Calculated properties

WO3 (P4/nmm) by r²SCAN+U+rVV10 → mean atomic volume 13.8 Å^3/atom [experiment: volume 13.83 Å³/atom (diffraction)]
Ir2Hf (Cmmm) by r2SCAN → mean atomic volume 16.0 Å^3/atom
Ta7W8Zn (P-43m), no spin by r2SCAN → mean atomic volume 16.6 Å^3/atom
W3La2O12 (C2/c) by r2SCAN → mean atomic volume 15.2 Å^3/atom
Bi2NiTi4 (I4/mcm), treated as non-magnetic by r2SCAN → mean atomic volume 19.3 Å^3/atom
SbAsTe3 (C2/m) by r²SCAN+rVV10 → mean atomic volume 31.4 Å^3/atom
Al2Ca3O6 (R-3) by r2SCAN → mean atomic volume 13.7 Å^3/atom [experiment: Al2Ca3O6 (Pm-3m): volume 13.43 Å³/atom (diffraction)]
Mo3CsO9 (C2/m) by r2SCAN → mean atomic volume 15.5 Å^3/atom [experiment: volume 15.06 Å³/atom (diffraction)]